Formula & Space group & System & Theory & Remark & Result & measured \\
\hline
PdU₂C₂ & I4/mmm & - & PBEsol & - & lowest zone-centre optic mode frequency (negative when imaginary) 89.87 cm^-1 & - \\
gamma titanium aluminide & - & +1% axial strain along [001] at fixed cross-section & MACE-MPA-0 (machine-learned potential) & - & E(ε) − E(0) 0.850 meV/atom; σ_uniaxial (tensile > 0) 1.673 GPa & - \\
ε-tellurium tetraiodide & - & biaxial ε∥ = -2.4%, (001) plane & HSEsol & doubtful: the step to a band edge, which was taken from another method's bands, may not hold here & theoretical band-gap energy 2.32 eV & - \\
pentaerythritol (C₅H₁₂O₄) & - & pressure: 6 GPa & HSE06+D3 & - & mean atomic volume 6.2 A^3/atom & C5H12O4 (I-4) at ambient pressure: volume 7.49 Å³/atom (15 K, diffraction) \\